TPSS gives hexagonal Zn3V (P63/mmc, hexagonal) a net magnetization of 0.2 Bohr magnetons per atom.
r2SCAN+D3(BJ) predicts that monoclinic ScOBr (scandium oxybromide) (C2/m, monoclinic) has a calculated VBM–CBM gap of 3.7 eV.
AM05 predicts that orthorhombic ZnCdGe (Cmcm, orthorhombic) has a calculated VBM–CBM gap of 0.0 eV.
BEEF-vdW predicts that rhombohedral La2CCl (R-3m, rhombohedral) has a mean atomic volume of 24 Å³/atom. Measurements on it find a volume of 23.54 Å³/atom (diffraction).
rVV10 gives CB4Cl6O (R3m) (at 1.5 GPa) a lowest zone-center optical phonon frequency (negative if imaginary) of 37.17 cm-1.
PET-MAD-S 1.6 (machine-learned potential) predicts that rhombohedral SnRbAs (R3m, rhombohedral) has a lowest zone-center optical phonon frequency (negative if imaginary) of 70.51 cm-1, a lattice thermal conductivity (κxx + κyy + κzz)/3 at room temperature of 3.635 W/(m·K), a 300 K lattice thermal conductivity (LTC) transverse to the c axis of 4.222 W/(m·K), a c-axis phonon thermal conductivity κph at room temperature of 2.461 W/(m·K) and a lattice thermal conductivity (κxx + κyy + κzz)/3 at room temperature with one isotope per element of 3.711 W/(m·K).
DFT-r2SCAN predicts that epsilon1-Cu3Ge (Pmmn) (+2% biaxial strain in the (010) plane) has a mean atomic volume of 13 Å³/atom.
rVV10 predicts that monoclinic SnGe5P6 (Cm, monoclinic) has a mean atomic volume of 23 Å³/atom.